{"compound": "calcium selenate (CaSeO4)", "space_group": "No. 60", "method": "r2SCAN", "shear modulus μ [GPa]": 28, "E [GPa]": 78}
{"compound": "Al8Fe7", "space_group": "No. 123", "method": "r2SCAN", "magnetic moment per atom [μB/atom]": 0.11}
{"compound": "Mg2O6PY", "space_group": "No. 148", "method": "r2SCAN+rVV10", "mean atomic volume [Å^3/atom]": 10.2}
{"compound": "LiPSr", "space_group": "No. 194", "method": "r2SCAN", "mean atomic volume [Å^3/atom]": 22.2}
{"compound": "Al3SbTe3", "space_group": "No. 160", "method": "r2SCAN", "bulk modulus B0 [GPa]": 39}
{"compound": "Cr6Ge5SnTi6", "space_group": "No. 189", "system": "double counting: fixed, bands: pbesol, kelvin: 600", "method": "PBEsol+DMFT at 600 K with a fixed double counting", "percentage of magnetic-ion-derived states at the poorer edge of the DMFT gap Eg, reported as 0 if Eg is zero or set by a wide band [%]": 0.00}
{"compound": "nickel tungstate (NiWO4)", "space_group": "No. 18", "method": "r2SCAN+U", "mean atomic volume [Å^3/atom]": 10.8, "experimental value": "NiWO4 (P2/c): volume = 10.65 Å³/atom (diffraction)"}
{"compound": "BIr2Sc6", "space_group": "No. 12", "method": "r2SCAN", "density [g/cm³]": 6.25, "E_compound − E_competing phases [meV per atom]": 181, "atomisation energy per atom [eV atom⁻¹]": 5.55, "N(EF) [per eV per atom]": 0.69}
{"compound": "BaMnS5Sc2", "space_group": "No. 58", "method": "r2SCAN+U+rVV10", "calculated min. direct gap [eV]": 1.79}
{"compound": "MgHfZn2", "space_group": "R3m", "method": "r2SCAN", "mean atomic volume [Å^3/atom]": 17.8}
{"compound": "Mn2Ga6P", "space_group": "P3m1", "method": "r2SCAN", "mean atomic volume [Å^3/atom]": 18.4}
{"compound": "O5Ta2Zn", "space_group": "No. 14", "method": "r2SCAN", "magnetic moment per atom [μB/atom]": 0.00}
{"compound": "HgZn3Se3S", "space_group": "Cm", "system": "light: lamp, lifetime: 1, gap: HSE06, bands: semilocal", "method": "AMSET (on r2SCAN's bands)", "electron mobility in the cell [cm²/Vs]": 362.5, "μp in the cell [cm²/Vs]": 33.2}
{"compound": "Cd2SeTe", "space_group": "No. 160", "method": "HSE06", "calculated min. direct gap [eV]": 1.06, "calculated E_gap with SO coupling [eV]": 0.77}
{"compound": "Sr3BiO5", "space_group": "Pm", "method": "r2SCAN", "magnetic moment per atom [μB/atom]": 0.00}
{"compound": "silicon ditelluride (SiTe2)", "space_group": "No. 164", "method": "vdW-DF-cx", "density [g/cm³]": 5.85, "E_compound − E_competing phases [meV per atom]": 44, "N(EF) [per eV per atom]": 0.55, "experimental value": "SiTe2 (CdI2 type, P-3m1): density = 4.39 g/cm³ (pycnometry)"}